Computed values

* MoS$_2$, Sb$_\text{S}$ center in a sheet, dopant: Sb, 4.17%: HSE03 (remark: doubtful: the k-mesh, or the interpolation on it, may be too coarse) VBM depth below vacuum 5.8 eV
* MgCdI4, sheet: HSE06 hybrid DFT VBM depth below vacuum 7.1 eV
* zinc-blende InP in F-43m, (110) surface, 12.5 Å film: HSE06@PBE VBM depth below vacuum 5.6 eV; vs measured: ionisation energy 5.69 eV ((110) face, photoelectric threshold)
* 2H-MoTe2 in P63/mmc, sheet, 3 layers: vdW-DF-cx VBM depth below vacuum 4.9 eV; vs measured: MoTe2 (P63/mmc): ionisation energy 4.9 eV ((0001) face, photoemission)
* beta-V$_2$Mn$_2$O$_7$(110) slab in C2/m, slab thickness = 5.1 Å: GGA-PBE VBM depth below vacuum 6.0 eV; vs measured: V2Mn2O7 (phase not stated): ionisation energy 5.5 eV (film, UPS)
* 2H-WTe2 in P63/mmc, sheet, 2 layers: DFT-LDA VBM depth below vacuum 4.9 eV
* PtNa$_2$C$_2$(11$\bar{2}$0) slab in P$\bar{3}$m1, slab thickness = 9.1 Å: SCAN VBM depth below vacuum 3.5 eV
* ferroelectric NaNO$_2$(010) slab, slab thickness = 13.6 Å: PBE0@PBE VBM depth below vacuum 8.0 eV
* AlScO$_3$(100) slab in C2/m, slab thickness = 10.6 Å: GGA-PBEsol VBM depth below vacuum 7.4 eV
* hexagonal La$_2$O$_3$(0001) slab in P$\bar{3}$m1, slab thickness = 12.4 Å: revPBE VBM depth below vacuum 5.3 eV
* SnGe4Se2Te3 in Cm, (010) surface, 4.1 Å film: GGA-PBEsol VBM depth below vacuum 4.6 eV
* fluorite-type SrF$_2$(111) slab, slab thickness = 16.6 Å: rSCAN VBM depth below vacuum 8.2 eV; vs measured: SrF2 (Fm-3m): ionisation energy 10.96 eV (printed as work function, Fermi energy plus half the gap)
* WMoS$_4$ in C2/m, ultrathin sheet, 3-layer stack: HSE06 hybrid DFT VBM depth below vacuum 5.6 eV
* 3R-WS$_2$ in R3m, ultrathin sheet, 4-layer stack: GGA-PBE (remark: doubtful) VBM depth below vacuum 4.9 eV; vs measured: WS2 (R3m): ionisation energy 5.74 eV (film, 1 layer)
* BeSnAs2 in R3m, (11-20) surface, 8.0 Å film: SCAN VBM depth below vacuum 5.1 eV
* Sc$_2$Sb$_2$Se$_3$Te$_3$, ultrathin sheet: r2SCAN meta-GGA (remark: doubtful) VBM depth below vacuum 5.5 eV
* rock salt PbTe(001) slab, slab thickness = 16.4 Å: PBE+SOC VBM depth below vacuum 4.5 eV; vs measured: PbTe (Fm-3m): ionisation energy 5 eV (sum of gap and electron affinity)
* Al2GaAs3 in Imm2, (010) surface, 12.2 Å film: GGA-PBE VBM depth below vacuum 5.2 eV
* ZrTiO4 in C2/m, (100) surface, 12.1 Å film: GGA-PBEsol VBM depth below vacuum 7.4 eV
* Zn$_2$SSe(010) slab in Pmc2$_1$, slab thickness = 6.8 Å: GGA-PBE VBM depth below vacuum 5.7 eV
* MgZn3O4 in P3m1, (11-20) surface, 8.2 Å film: HSE06@PBE VBM depth below vacuum 7.3 eV
* CdI2-type SnSe$_2$, ultrathin sheet, 4-layer stack: HSE06@PBE VBM depth below vacuum 6.3 eV
* Ge$_2$AsP in Cm, ultrathin sheet, 1 monolayer: PBE+D3 (remark: doubtful) VBM depth below vacuum 5.3 eV
* NaSbTe2 in R-3m, (11-20) surface, 10.9 Å film: MS2 VBM depth below vacuum 4.6 eV